Calculated properties

Within MACE-MPA-0 (machine-learned potential), InAl3O6 (R3) (remark: without LO-TO splitting) is found to have a highest optical phonon frequency at Γ of 692 cm^-1.
Within MACE-MPA-0 (machine-learned potential), GaAlBN₃ (P3m1, No. 156) (remark: without LO-TO splitting) is found to have a highest optical phonon frequency at Γ of 1007 cm^-1.
In₄P₂AsSb (R3m, No. 160) was studied in DFT (PBE) (remark: without LO-TO splitting), where its highest optical phonon frequency at Γ equals 297 cm^-1.
orthorhombic barium dibromide (under an applied pressure of 4 GPa) was studied in DFT (PBEsol) (remark: without LO-TO splitting), where its highest optical phonon frequency at Γ equals 163 cm^-1.
Within PET-OMat-S (machine-learned potential), Hf₂ZrTiO₈ (P-42m, No. 111) (-1.5% biaxial strain parallel to (001)) (remark: without LO-TO splitting) is found to have a highest optical phonon frequency at Γ of 735 cm^-1.
SnSi₂O₆ (C2, No. 5) (uniaxial strain ε = +1.5% along [100]) was studied in rigid-ion Morse (force field) (remark: without LO-TO splitting), where its highest optical phonon frequency at Γ equals 1007 cm^-1.
Au₂AlSn (P-6m2, No. 187) (uniaxial strain ε = -2.25% along [0001]) was studied in DFT (PBEsol) (remark: without LO-TO splitting), where its highest optical phonon frequency at Γ equals 202 cm^-1.
Within DFT (PBEsol), Ba₈P₄OH₂ (I4/mmm, No. 139) (remark: without LO-TO splitting) is found to have a highest optical phonon frequency at Γ of 955 cm^-1.
Ba₂ScTaO₆ (P4/mmm, No. 123) ((001)-plane biaxial strain: -3.6%, cell clamped out of plane) was studied in DFT (PBE) (remark: without LO-TO splitting), where its highest optical phonon frequency at Γ equals 728 cm^-1.
Within PET-OMat-S (machine-learned potential), full-Heusler TaFe₂Al (remark: without LO-TO splitting) is found to have a highest optical phonon frequency at Γ of 336 cm^-1.
As measured, GaN (P63mc) has a highest zone-centre phonon of 692 cm⁻¹ (300 K, inelastic x-ray scattering). Within PET-OMAD-S (machine-learned potential), gallium mononitride (remark: without LO-TO splitting) is found to have a highest optical phonon frequency at Γ of 674 cm^-1.
In experiments on GaP (F-43m), the highest zone-centre phonon is 364.8 cm⁻¹ (far-infrared ellipsometry). Within DFT-LDA, gallium monophosphide (remark: without LO-TO splitting) is found to have a highest optical phonon frequency at Γ of 364 cm^-1.